Computed values

Compound & Symmetry & System & Method & Result & experimental value \\
\hline
Ti3Zn2Se2S6 & No. 212 & - & HSE06 & calculated band-gap energy 0.62 eV & - \\
Zr3O & P6222 & no spin & r²SCAN & atomic volume 18.0 Å³ per atom & Zr3O (R-3c): volume 17.83 Å³/atom (diffraction) \\